crystal, space group, system, functional, result, experiment
gamma-CsPbI3, Pnma, +1.5% biaxial strain in the (001) plane, HSE06, calculated lowest direct bandgap 3.290 eV, -
monoclinic Ag2HgSiS3Te, Cm, +1% biaxial strain in the (010) plane, HSE06, calculated lowest direct bandgap 1.345 eV; energy relative to the unstrained structure 1.174 meV per atom; half-trace of the in-plane stress tensor (compression negative) 0.843 GPa, -
monoclinic MgZnO2, Cm, "+1.6% biaxial strain in the (001) plane, other dimensions held", PBEsol+D3, calculated lowest direct bandgap 1.826 eV, "MgZnO2 (alloy, P63mc): band gap 4.5 eV (film)"
nitronium nitrate (N2O5), P63/mmc, at 0.5 GPa, evGW@r2SCAN, calculated lowest direct bandgap 7.408 eV, -
trigonal Sn5SSe9, P3m1, -, HLE17, calculated lowest direct bandgap 1.194 eV, -
tetragonal Mg2AuAlTe4, I-42m, -, LDA, calculated lowest direct bandgap 1.049 eV, -
tetragonal GeS2, P42/nmc, +1% uniaxial strain along [001], TASK, calculated lowest direct bandgap 2.551 eV, -
wurtzite GeC, P63mc, -0.75% biaxial strain in the (0001) plane, GGA-PBEsol, calculated lowest direct bandgap 3.122 eV, -
monoclinic Y2Zr2O7, C2/m, -, optPBE-vdW, calculated lowest direct bandgap 4.596 eV, -
C10H6Te2, P-1, -, M05-2X, calculated lowest direct bandgap 5.209 eV, -
Ag2GeS3, Cmc21, +1.6% biaxial strain in the (100) plane, evGW0@r2SCAN, calculated lowest direct bandgap 1.859 eV, "unstrained Ag2GeS3 (Cmc21): smallest direct gap 2.13 eV (powder, UV-vis diffuse reflectance)"
wurtzite-derived ZnTiN2, -, -, rSCAN, calculated lowest direct bandgap 3.063 eV, -
argyrodite Li6PS5Cl, -, -, sX-LDA, calculated lowest direct bandgap 2.979 eV, "band gap 3.88 eV (powder, UV-vis diffuse reflectance)"
LiZnCl3, Cmc21, -, HSE06+D3(BJ), calculated lowest direct bandgap 5.907 eV, -
trigonal Ba2ZnO3, P-3m1, -, rMS-RPBEl, calculated lowest direct bandgap 2.432 eV, -
monoclinic SrMgO4, C2, -, HSE06, calculated lowest direct bandgap 5.373 eV; hole effective mass (harmonic mean over directions) 1.847 m_e; median energy of optical transitions 12.43 eV, -